DFT results

[PET-OMAD-S+D3(BJ) (machine-learned potential)] C6Cl6 [P21/c]: V/N = 17.5 Å^3/atom
[PET-OMat-S (machine-learned potential)] Ti8SiC3 [R-3m], +1.2% biaxial strain in the (10-10) plane: V/N = 15.1 Å^3/atom
[PET-MAD-S 1.6 (machine-learned potential)] ZnSnCl₆ [R3̄, no. 148]: V/N = 22.9 Å^3/atom
[PBEsol] Zr₂Ti₅C₃N₄ [R3m, no. 160], +2.4% biaxial strain in the (0001) plane: V/N = 10.7 Å^3/atom
[r2SCAN] Ba₃ScAlO₆ [Cmmm, no. 65]: V/N = 15.7 Å^3/atom
[r2SCAN] B20 CrGe, at 6 GPa (remark: doubtful): V/N = 13.3 Å^3/atom
[PBEsol] La2FeAlO6 [C2/m], +3% biaxial strain in the (001) plane: V/N = 11.9 Å^3/atom
[HSE06] Zn4O3S [I-42m], -0.8% uniaxial strain along [110]: V/N = 13.7 Å^3/atom
[r2SCAN+SOC] W₂Co₂NiRh [C2, no. 5], +1.6% biaxial strain in the (001) plane: V/N = 12.9 Å^3/atom
[LDA+U] CuAg₂O [C2/m, no. 12]: V/N = 12.8 Å^3/atom
[PET-OMat-S (machine-learned potential)] ordered Al₀.₅In₀.₅B₄P₃Sb₂ [Pm, no. 6]: V/N = 16.5 Å^3/atom
[r2SCAN] CsPdC₂N₂Br [I4/mmm, no. 139], at 4 GPa: V/N = 21.8 Å^3/atom
[vdW-DF-cx] Co₂Ag [I4/mmm, no. 139]: V/N = 12.8 Å^3/atom
[PBEsol] Zr₃W [Immm, no. 71]: V/N = 20.3 Å^3/atom
[MACE-MPA-0 (machine-learned potential)] CuAuAl2Se4 [I-4], at 1 GPa: V/N = 23.2 Å^3/atom
[LDA] K₂WCl₄I₂ [I4/mmm, no. 139]: V/N = 27.4 Å^3/atom
[PET-OMat-S (machine-learned potential)] HfZnMn [I4mm]: V/N = 16.2 Å^3/atom
[PET-MAD-S 1.6+D3(BJ) (machine-learned potential)] CSe2 [Pa-3], at 2 GPa: V/N = 24.8 Å^3/atom
[SG4] BaPb₂ [P3̄m1, no. 164]: V/N = 36.2 Å^3/atom
[r2SCAN+SOC] delta-WC, -1.5% biaxial strain in the (11-20) plane: V/N = 10.2 Å^3/atom [lab value: unstrained WC (P-6m2): volume 10.38 Å³/atom (300 K, diffraction)]
[PET-OMat-S (machine-learned potential)] Fe₆BSi₂ [P6̄2m, no. 189], +1.5% biaxial strain in the (0001) plane: V/N = 10.8 Å^3/atom
[PBEsol] Ge-III, -1.5% biaxial strain in the (100) plane: V/N = 19.9 Å^3/atom [lab value: unstrained Ge (P43212): volume 20.45 Å³/atom (diffraction)]
[r2SCAN] YIr₂In [P6₃/mmc, no. 194]: V/N = 19.8 Å^3/atom
[PBEsol] Ga₈Al₄AsPSb₁₀ [Cm, no. 8]: V/N = 27.5 Å^3/atom